DFT results

With HSE06, we obtain for YMgSiGe2 in #156 a lowest optical phonon frequency at Γ (imaginary shown as negative) of 100.8 cm-1. With PET-OMAD-S (machine-learned potential), we obtain for Ti2Mo3WC3 in P3m1 a formation energy of -0.41 eV atom⁻¹. Calculations on hafnium titanium sulfide (HfTiS6) in #6 with DD-r2SCANH yield a calculated E_g (direct) of 1.625 eV. Calculations on hafnium molybdenum nitride (HfMo2N2) in #71 (fixed HfTi2N2 cell) with MS-B86bl yield a N(E) within ~0.2 eV of E_F of 0.413 states/eV per atom. Calculations on SrZn5 in P6/mmm with PBEsol (remark: doubtful) yield a N(E) within ~0.2 eV of E_F of 0.346 states/eV per atom. Calculations on 1T-platinum disulfide with rev-vdW-DF2 yield an atomic volume of 18.6 Å^3/atom. Experiment gives PtS2 (P-3m1) a volume of 18.26 Å³/atom (diffraction). Calculations on Ta2VCrCo2 intermetallic in #12 with optPBE-vdW yield an atomic volume of 13.6 Å^3/atom. With TASK, we obtain for sodium gallium bromide (Na4GaBr5) in #87 a hole effective mass (harmonic mean over directions) of 0.656 m_e. With PBEsol, we obtain for Ba4Hf3SnO12 in P4/mmm a low-frequency dielectric constant of 37.8. Calculations on CoCu intermetallic in #194 with LDA yield a magnetization M of 0.71 μ_B/atom. Calculations on indium copper selenide (InCuSe2) in #166 (fixed YCuSe2 cell) with PET-MAD-S 1.6 (machine-learned potential) (remark: without LO-TO splitting) yield a highest phonon wavenumber at q = 0 (without LO–TO splitting) of 289 cm-1. Measurements on unstrained InCuSe2 (I-42d) find a highest zone-centre phonon of 212 cm⁻¹ (unpolarised far-infrared reflectivity). With PBEsol, we obtain for vanadium bismuth telluride (VBiTe) in #31 (remark: not the ground state) a N(E) within ~0.2 eV of E_F of 0.598 states/eV per atom, a spin polarization P close to the Fermi level of -52.20 %, a Hill-averaged shear modulus G_H of 36.52 GPa, a VRH-averaged elastic modulus E of 93.90 GPa, a largest on-site spin moment of 1.798 μB and an isotropic Poisson ratio (VRH) of 0.286.